Simulation summary

According to PBE0@PBE, ZrI4 (space group P-43m) (+2% biaxial strain in the (001) plane) has a calculated band gap of 4.38 eV. At the DFT-LDA level, tetragonal Ge5Sn (space group #119) (+1.5% uniaxial strain along [001]) shows a calculated band gap of 0.00 eV. At the HSEsol level, orthorhombic YRbOSe (space group #25) (on the lattice of RbLaOSe) shows a calculated band gap of 1.47 eV. At the RPBE level, cubic RuZrPb2O6 (space group #225) shows a calculated band gap of 0.00 eV. At the HSE level, ZnBi2TiO6 (space group P4mm) shows a calculated band gap of 2.59 eV. According to HSE, tetragonal ScSr2S3F (space group #107) has a calculated band gap of 2.94 eV. According to GGA-PBE, δ-WN (space group P-6m2) (+1.6% uniaxial strain along [1-100], other dimensions held) has a calculated band gap of 0.00 eV. According to GW (G0W0 from PBE), orthorhombic SiCO4 (space group #65) (at 8 GPa) has a calculated band gap of 3.72 eV. According to HSEsol, TiSiC2 (space group Cm) (+1.6% biaxial strain in the (001) plane) has a calculated band gap of 1.64 eV. According to HSE, wurtzite AlAs (space group #186) has a calculated band gap of 2.42 eV. Experimentally, AlAs (F-43m) has a band gap of 2.16 eV. According to HSE, orthorhombic TiZrBa2O6 (space group #25) has a calculated band gap of 3.89 eV. Experiment gives TiZrBa2O6 (alloy, Pm-3m) a band gap of 3.3 eV (diffuse reflectance). At the HSE03 level, monoclinic AlGa2InAs4 (space group #8) shows a calculated band gap of 0.85 eV.